Calculated properties

ZrSrTeO6 in P312, 3 GPa by r2SCAN meta-GGA => calculated minimum direct energy gap 3.530 eV
COSe in R3m, (10-10)-plane biaxial strain: +4.5%, cell clamped out of plane by GLLB-SC => calculated minimum direct energy gap 6.668 eV
Ca3SiO in Pnma, 3 GPa by r2SCAN meta-GGA => calculated minimum direct energy gap 0.246 eV; vs lab value: Ca3SiO (Pnma) at ambient pressure: band gap 0.87 eV (powder, diffuse reflectance)
C13H11Br2N2Sb in Cm by HSE06 hybrid DFT => calculated minimum direct energy gap 3.001 eV
MgLiAsO4 in I-4 by HSEsol => calculated minimum direct energy gap 6.348 eV, hole eff. mass (directional harmonic avg.) 4.049 m₀
BaNiO2 in Cmcm, +2.4% biaxial strain in the (100) plane by r2SCAN meta-GGA => calculated minimum direct energy gap 1.043 eV
SrSi4O9 in C2 by HISS => calculated minimum direct energy gap 7.597 eV, modulus of rigidity (Hill average) 88.98 GPa, Young's modulus (Voigt–Reuss–Hill average) 226.0 GPa, Poisson's ratio (Voigt–Reuss–Hill average) 0.270, speed of sound (longitudinal, polycrystalline) 8.648 km/s, transverse elastic wave velocity in the polycrystal 4.854 km/s
BiTlCs2Cl6 in Fm-3m by revM06 => calculated minimum direct energy gap 4.243 eV
Al2In3PSb4 in C2 by HSE06 hybrid DFT => calculated minimum direct energy gap 1.135 eV, hole eff. mass (directional harmonic avg.) 0.143 m₀
Ga4NPAs2 in P-4m2 by HSE06 hybrid DFT => calculated minimum direct energy gap 0.803 eV, median of the optical transition energies 5.413 eV
GaKBr6 in P1 by HSE06@PBE => calculated minimum direct energy gap 3.410 eV
TaLaBa2O6 in Pmm2 by AM05 => calculated minimum direct energy gap 3.357 eV
Zn4CdSe3Te2 in Cm by HSE06 hybrid DFT => calculated minimum direct energy gap 1.724 eV
ordered Sn0.5Ge0.5O2 in Cmmm, (100)-plane biaxial strain: +2.4%, cell clamped out of plane by vdW-DF-C09 => calculated minimum direct energy gap 0.236 eV
Cs3AsO2S2 in Imm2 by DSH => calculated minimum direct energy gap 5.622 eV
K2CP2 in C2/m by r2SCAN meta-GGA => calculated minimum direct energy gap 2.044 eV